DFT results

Q: What does rev-vdW-DF2 give for Ti₂IrH₂ (I4/mmm)?
A: The formation energy is -0.67 eV per atom.

Task: estimate the the RPA on formation and cohesion (on PBEsol's orbitals) result for Zn₃BeS₄ (I-42m).
Answer: ΔEf^RPA -1.05 eV per atom and cohesive energy in the random-phase approximation 3.20 eV per atom

Measurements on KCr3O8 (C2/m) find a volume of 14.85 Å³/atom (diffraction).
Task: estimate the r²SCAN+U result for KCr₃O₈ (C2/m).
Answer: mean atomic volume 14.8 A^3/atom

Task: estimate the r²SCAN+rVV10 result for Hf₂S (P6₃/mmc) (spin polarization neglected).
Answer: mean atomic volume 19.2 A^3/atom

Q: What does DFT-r2SCAN give for RbAgF₄ (I4/mcm)?
A: The density is 4.09 g/cc, the formation energy ΔEcp relative to the most competing phases is 9 meV atom⁻¹ and the cohesive energy Ec is 3.10 eV per atom.

Experimentally, Tl3TaS4 (I-43m) has an optical gap of 2.6 eV (optical transmittance edge).
Q: What does HSEsol give for Tl3TaS4 (I-43m)?
A: The calculated band-gap energy is 3.14 eV.

As measured, SiC (moissanite, P63mc) has a density of 3.22 g/cm³ (synthetic). As measured, SiC (phase not stated) has a cohesive energy of 283 kcal/mol, or 6.14 eV per atom (heat of vaporization).
Q: What does DFT-r2SCAN give for SiC (Cmc21)?
A: The density is 3.17 g/cc, the formation energy ΔEcp relative to the most competing phases is 47 meV atom⁻¹ and the cohesive energy Ec is 6.39 eV per atom.

Q: What does DFT-PBE give for Cu₃VWO₇ (R3m)?
A: The density is 1.28 g/cc, the formation energy ΔEcp relative to the most competing phases is 52 meV atom⁻¹ and the cohesive energy Ec is 5.34 eV per atom.

Q: What does r²SCAN+U give for Sr₃NiScO₆ (C2/c)?
A: The density is 5.27 g/cc and the formation energy ΔEcp relative to the most competing phases is -24 meV atom⁻¹.

Task: estimate the HSE06+D3 result for AsPTe₃ (P1).
Answer: calculated band-gap energy 0.17 eV

Q: What does DFT-r2SCAN give for Ta₃Ni₆C₂ (I4/mmm)?
A: The mean atomic volume is 11.6 A^3/atom.

In the lab, LaNbO4 (C2/c) shows a density of 5.906 g/cm³ (monoclinic, powder, X-ray density, XRD unit cell).
Task: estimate the DFT-r2SCAN result for fergusonite LaNbO4 (C2/c).
Answer: density 5.85 g/cc, formation energy ΔEcp relative to the most competing phases -97 meV atom⁻¹ and cohesive energy Ec 7.05 eV per atom